{"compound": "Al4Cu3Rh", "space_group": "Im-3m", "method": "DFT (r2SCAN)", "calculated band gap [eV]": 0.00}
{"compound": "GeO3Zn", "space_group": "Amm2", "system": "+0.8% uniaxial strain along [010]", "method": "hybrid DFT (HSE06)", "calculated band gap [eV]": 3.36}
{"compound": "A15 Mo3Sn", "space_group": "Pm-3n", "system": "-1.6% biaxial strain in the (110) plane", "method": "hybrid DFT (HSE06)", "calculated band gap [eV]": 0.00}
{"compound": "alpha-CuGaO2", "system": "+0.8% uniaxial strain along [0001]", "method": "hybrid DFT (HSE06)", "calculated band gap [eV]": 2.39, "measured": "unstrained CuGaO2 (R-3m): band gap = 2.55 eV (powder, optical absorption)"}
{"compound": "Al3As2P", "space_group": "Imm2", "method": "DFT (PBEsol)", "calculated band gap [eV]": 1.32}
{"compound": "beta-InSe", "space_group": "P63/mmc", "system": "+1% uniaxial strain along [11-20]", "method": "RS-DDH", "calculated band gap [eV]": 1.19, "measured": "unstrained InSe (P63/mmc): band gap = 1.34 eV (12 K, photoluminescence)"}
{"compound": "SrMg3O4", "space_group": "Cmmm", "method": "mBJ", "calculated band gap [eV]": 5.26}
{"compound": "O4PbSr2", "space_group": "P21/m", "system": "at 4 GPa", "method": "DFT (r2SCAN)", "calculated band gap [eV]": 2.10, "measured": "O4PbSr2 (orthorhombic Pbam) at ambient pressure: band gap = 1.75 eV (powder, 300 K, UV-Vis diffuse reflectance)"}
{"compound": "CoLaO3", "space_group": "Imma", "method": "hybrid DFT (HSE06)", "remark": "doubtful", "calculated band gap [eV]": 2.61, "measured": "CoLaO3 (rhombohedral distorted perovskite, R-3c): band gap = 0.6 eV"}
{"compound": "ordered HfS1.5Se0.5", "space_group": "Pm", "method": "hybrid DFT (HSE06)", "calculated band gap [eV]": 1.57}
{"compound": "CdFePt2", "space_group": "P4/mmm", "method": "WC", "calculated band gap [eV]": 0.00}
{"compound": "ordered Ba0.375Sr0.625Pb2", "space_group": "Pm", "method": "DFT (PBEsol)", "calculated band gap [eV]": 0.00}
{"compound": "cubic CdS", "space_group": "F-43m", "system": "+1% biaxial strain in the (110) plane", "method": "DFT (PBEsol)", "calculated band gap [eV]": 0.93, "measured": "unstrained CdS (zincblende, F-43m): band gap = 2.4 eV (300 K, direct)"}
{"compound": "NiPTe", "space_group": "P3m1", "method": "BEEF-vdW", "calculated band gap [eV]": 0.00}
{"compound": "Cd4Hg2SSe4Te", "space_group": "Cm", "method": "hybrid DFT (HSE06)", "calculated band gap [eV]": 0.70}
{"compound": "CoMo", "space_group": "P4/mmm", "system": "-1% biaxial strain in the (001) plane", "method": "DFT (PBEsol)", "calculated band gap [eV]": 0.00}
{"compound": "As3Be2PSn2", "space_group": "C2", "system": "+1.5% biaxial strain in the (001) plane", "method": "rMS-RPBEl", "calculated band gap [eV]": 0.89}
{"compound": "WMoAgAl9", "space_group": "P312", "method": "hybrid DFT (HSE06)", "calculated band gap [eV]": 0.00}
{"compound": "W2Ru3Ag3", "space_group": "Amm2", "method": "DFT (r2SCAN)", "calculated band gap [eV]": 0.00}
{"compound": "AlLi2", "space_group": "Cmmm", "method": "vdW-DF-C09", "calculated band gap [eV]": 0.00}
{"compound": "Al2AsIn2P2Sb", "space_group": "P1", "method": "DFT (r2SCAN)", "calculated band gap [eV]": 1.24}
{"compound": "Pb2SSe2Sn", "space_group": "P-3m1", "system": "+2% biaxial strain in the (10-10) plane, other dimensions held", "method": "HISS", "calculated band gap [eV]": 0.52}
{"compound": "GeS2", "space_group": "Fdd2", "system": "-1.6% uniaxial strain along [010]", "method": "HSE12s", "calculated band gap [eV]": 3.61, "measured": "unstrained GeS2 (phase not stated): band gap = 3.4 eV"}
{"compound": "infinite-layer LaNiO2", "method": "HSE03", "calculated band gap [eV]": 0.00}